{"formula": "ordered Mg0.5Cd0.25Zn0.25O", "sg": "Cm", "case": "neutral missing oxygen atom (site 2 of 8), periodic cell with 32 atoms", "xc": "HSE06", "calculated widest gap near the Fermi level [eV]": 2.187, "calculated gap between filled and empty levels [eV]": 2.187}
{"formula": "Al2GaIn3As6", "sg": "Pm", "xc": "PBE+D3", "remark": "doubtful: it includes the strain energy of another functional's geometry", "formation energy [eV per atom]": -0.32}
{"formula": "ordered Cd0.4Zn0.6S", "sg": "R3m", "case": "(11-20) slab, film 5.9 angstroms in thickness", "xc": "AM05", "ionization energy [eV]": 6.10}
{"formula": "PaPt3", "sg": "P63/mmc", "case": "(0001) surface, 10.1 Å film", "xc": "LDA", "calculated band gap [eV]": 0.00}
{"formula": "YVAl6", "sg": "I4mm", "xc": "PET-OMat-S (machine-learned potential)", "lowest optical phonon at the zone centre (negative if imaginary) [cm⁻¹]": 123.4}
{"formula": "HfBaN2", "sg": "R3m", "case": "(11-20) slab, film 7.3 angstroms in thickness", "xc": "HSE06", "calculated band gap [eV]": 1.35, "measured": "bulk HfBaN2 (P4/nmm): band gap 2.17 eV (polycrystal, optical absorption edge)"}
{"formula": "ordered Sn0.25Si0.75C", "sg": "P-43m", "xc": "r2SCAN", "lattice constant a [Å]": 4.525}
{"formula": "wurtzite InN", "sg": "P63mc", "xc": "PBE", "remark": "doubtful: it includes the strain energy of another functional's geometry", "formation energy [eV per atom]": 0.09, "measured": "formation enthalpy -0.0889 eV/atom (298.15 K)"}
{"formula": "KH2PO3Te", "sg": "Cm", "case": "germanium-for-phosphorus substitution, 1 in every 4 substituted", "xc": "r2SCAN", "substitution energy [eV]": 1.64}
{"formula": "ordered GeS0.5Se0.5", "sg": "P2_1/m", "case": "2D form, 2L", "xc": "LDA", "ionization energy [eV]": 4.56, "measured": "GeS0.5Se0.5 (alloy, Pnma): ionisation energy 5.6 eV (XPS)"}
{"formula": "InGaPSb", "sg": "R3m", "case": "(11-20) surface, 8.6 Å film", "xc": "PBE+D3", "remark": "doubtful: it includes the strain energy of another functional's geometry", "surface energy [J/m²]": 0.39}
{"formula": "MoWNb", "sg": "P3m1", "case": "neutral molybdenum-on-niobium antisite, 27-atom supercell, referenced to the pure elements", "xc": "r2SCAN", "formation energy [eV]": 0.09}
{"formula": "alpha-PtO2", "sg": "P-3m1", "case": "2D form, thickness 1 layer", "xc": "r2SCAN", "calculated band gap [eV]": 2.03, "measured": "PtO2 (P-3m1): band gap 1.3 eV (film, optical)"}
{"formula": "ZnAgTi2", "sg": "P4/mmm", "xc": "PBEsol", "lattice constant a [Å]": 2.795, "lattice constant c [Å]": 7.983, "density [g/cm³]": 7.163, "mean distance to the nearest neighbour [Å]": 2.749, "shortest distance between two atoms [Å]": 2.734}
{"formula": "Al2PSb", "sg": "R3m", "case": "(11-20) surface, 4.1 Å film", "xc": "SCAN", "electron affinity [eV]": 3.70}
{"formula": "Co3Ir2", "sg": "Immm", "case": "(001) slab, film 19.4 angstroms in thickness", "xc": "PBE", "density of states within about 0.2 eV of the Fermi level [states/eV per atom]": 1.401, "spin polarisation near the Fermi level [%]": -28.80, "largest spin moment on one atom [μB]": 1.724}
{"formula": "NbHfS4", "sg": "P2/m", "case": "2D form, 2L", "xc": "PBEsol", "work function [eV]": 5.46}
{"formula": "Ta2TiSi6", "sg": "C222", "xc": "PBEsol", "density of states within about 0.2 eV of the Fermi level [states/eV per atom]": 0.236}
{"formula": "In3AsP2", "sg": "P4mm", "xc": "PBEsol", "density of states within about 0.4 eV of the Fermi level [states/eV per atom]": 0.385}
{"formula": "cubic HfO2", "sg": "Fm-3m", "xc": "PBE", "static dielectric constant": 38.8, "measured": "static permittivity 22 (single crystal, 298 K, stabilized with 15% yttria)"}
{"formula": "In2TeSe", "sg": "R3m", "case": "sheet, 3 layers", "xc": "PBE+D3(BJ)", "mean distance to the nearest neighbour [Å]": 2.755, "height between the outermost atoms [Å]": 22.44, "mean spacing of the layers [Å]": 8.479}
{"formula": "VTiHf2O8", "sg": "P2/m", "xc": "PBEsol", "remark": "doubtful", "density of states within about 0.4 eV of the Fermi level [states/eV per atom]": 0.232, "spin polarisation near the Fermi level [%]": 97.37}
{"formula": "NiPdSi2", "sg": "Pmn2_1", "case": "(100) slab, film 10.2 angstroms in thickness", "xc": "revPBE", "work function [eV]": 4.44}
{"formula": "ordered Sc0.5In0.5N", "sg": "R-3m", "case": "(11-20) slab, film 4.9 angstroms in thickness", "xc": "PBE", "surface energy [J/m²]": 2.09}